DFT results

compound  symmetry  functional  calculated E_gap [eV]  experiment
HNa3S3Si  R3m  r2SCAN meta-GGA  4.04  -
AlRbSi  P4/nmm  DFT (PBE)  0.00  -
H5K2MgNa  P4/nmm  r2SCAN meta-GGA  3.95  -
Ba4ClNTe2  P4mm  HSE06 hybrid DFT  1.45  -
wulfenite (PbMoO4)  I41/a  DD-r2SCANH with spin-orbit coupling  4.22  -
C2NiSr  Amm2  r2SCAN meta-GGA  0.18  -
cubic pyrochlore Cd2Nb2O7  -  HSE06 hybrid DFT  3.56  -
Bi2EuPb2  P-3m1  r2SCAN+rVV10  0.00  -
rhombohedral LaGaO3  R-3c  HSE06 hybrid DFT  5.49  LaGaO3 (orthorhombic perovskite, Pnma): band gap 4.4 eV
O6TeTiTl2  R3  HSE06 hybrid DFT  2.10  -
BiClO2Sr  Cmcm  HSE06 hybrid DFT  4.51  band gap 3.5 eV (powder)
TaO(PO4)  P4/n  HSE06 hybrid DFT  5.55  -